Computed values

- MoS2: monolayer MoS2 with 1 H added and 3 Mo removed, structure 1233b8: our DFT code (PBEsol) E − E_start -0.90 eV
- threefold vacancy beside Ge in ZrO2 at Δμ(O) = −3 eV: VASP (PBEsol, Makov-Payne) thermal trap depth of the first electron 1.48 eV, E_opt of the first trapped electron 2.75 eV, binding energy Eb 0.510 eV
- CuGeS2 in C2/m: r²SCAN calculated density 4.04 g/cm^3, formation energy ΔEcp relative to the most competing phases 106 meV/atom, DOS(EF) 0.12 per eV per atom
- Ir3Si (iridium silicide) in I4/mcm: r²SCAN calculated density 18.31 g/cm^3, formation energy ΔEcp relative to the most competing phases 29 meV/atom, cohesive energy of the solid 6.91 eV atom⁻¹, DOS(EF) 0.58 per eV per atom [observed: density = 18.511 g/cm³ (X-ray)]
- ScZrF7 (scandium zirconium fluoride) in Cmmm: r²SCAN formation energy ΔEcp relative to the most competing phases 44 meV/atom
- Sr-Sn compound Sr2Sn in Pnma: r²SCAN calculated density 4.25 g/cm^3, formation energy ΔEcp relative to the most competing phases -66 meV/atom, cohesive energy of the solid 3.04 eV atom⁻¹ [observed: density = 4.29 g/cm³ (NiSiTi type, X-ray diffraction)]
- Na3BaLaO4 (sodium barium lanthanum oxide) in Pm: r²SCAN volume per atom 17.1 A^3/atom
- BeThAsN in P4/nmm: HSE06+D3 heat of formation -1.25 eV atom⁻¹
- InCdIO6 in P321: HSE06+D3 (remark: without LO-TO splitting) top zone-centre optical mode 800 cm-1
- La4Lu in I4/m: r2SCAN+rVV10 total magnetic moment per atom 0.00 μB/atom
- BaPtGe3 in I4mm, (103) surface: r2SCAN+rVV10 surface energy σ 1.01 J/m^2
- marcasite-type RuAs2 in Pnnm: r2SCAN+rVV10 total magnetic moment per atom 0.00 μB/atom
- Au film grown at 330 K and 0.5 ML/s on the Pd(100) substrate strained by −2%: GGA-PBE energy barrier for descending a step 0.483 eV
- TlCuO (thallium copper oxide) in C2/m: r2SCAN+rVV10 heat of formation -0.53 eV atom⁻¹
- sudburyite (PdSb): r2SCAN+rVV10 heat of formation -0.43 eV atom⁻¹
- BaDy2NiO5 (barium dysprosium nickel oxide) in Immm: r²SCAN (remark: 4f moments left out) total magnetic moment per atom 0.00 μB/atom
- vacancy on a fourfold site neighboring Sc in HfO2 for Δμ(O) = −3 eV: our DFT code (r2SCAN, Freysoldt) (remark: Fermi level 2 eV below the conduction edge) E_form 2.95 eV
- WSe2 with 15% MoSe2, doped with 10^20.67 cm⁻³ Nb, grown at 1075 °C with anion share 0.84: VASP (PBEsol with hybrid band edges) (remark: in holes, at the solubility limit) log10 of the doping limit per cubic centimeter 20.70
- Gd2Ni2In in Cmmm: r²SCAN largest site-resolved magnetic moment 7.09 μ_B, Js 0.00 T, absolute DOS spin polarization at EF 0.0 %, E(lowest non-FM order) − E(FM) -6 meV per magnetic atom
- MgSnCl6 in P312, (0001) surface: r2SCAN+rVV10 surface energy σ 0.09 J/m^2
- YIrI (yttrium iridium iodide) in C2/m: r2SCAN+rVV10 heat of formation -0.66 eV atom⁻¹
- TiTeS in P3m1: r2SCAN+D4 volume per atom 24.2 A^3/atom
- spinel MgY2Se4: r²SCAN volume per atom 28.1 A^3/atom
- antiperovskite PbSc3B: r2SCAN+rVV10 volume per atom 20.2 A^3/atom [observed: volume = 19.75 Å³/atom (diffraction)]
- K2CuNbSe4 (potassium copper niobium selenide) in Fddd: r2SCAN+rVV10 heat of formation -1.08 eV atom⁻¹
- V-Rh compound VRh in Cmmm, (110)-oriented surface: r2SCAN+rVV10 workfunction 4.87 eV
- PaTe (protactinium telluride) in R-3m: r²SCAN calculated density 9.90 g/cm^3, formation energy ΔEcp relative to the most competing phases 52 meV/atom, cohesive energy of the solid 5.11 eV atom⁻¹, DOS(EF) 0.99 per eV per atom
- O-bridged dimer structure H3C-Si-O-Si-OH: Quantum ESPRESSO (PBE, equivalent core) oxygen 1s binding-energy shift ΔEB 0.42 eV, ΔEB(Si 2p) of the left atom 1.29 eV
- GaP, doped with 10^17.05 cm⁻³ Mg, grown at 750 °C with anion share 0.7: VASP (PBEsol with hybrid band edges) log₁₀ of the valence-band hole concentration in cm⁻³ 17.02, acceptor level above the valence band maximum 0.0392 eV, log₁₀ of the charge carried by compensating defects in e per cm³ 14.74, solute supersaturation Δμ -0.181 eV
- hcp Hf in P63/mmc: r²SCAN volume per atom 22.4 A^3/atom [observed: volume = 22.35 Å³/atom (diffraction)]
- ThTiF8 (thorium titanium fluoride) in Amm2: r2SCAN+rVV10 calculated density 4.63 g/cm^3, formation energy ΔEcp relative to the most competing phases 45 meV/atom, cohesive energy of the solid 5.84 eV atom⁻¹
- Au-Pb-Sn compound AuPbSn in P63mc: r2SCAN+rVV10 heat of formation 0.03 eV atom⁻¹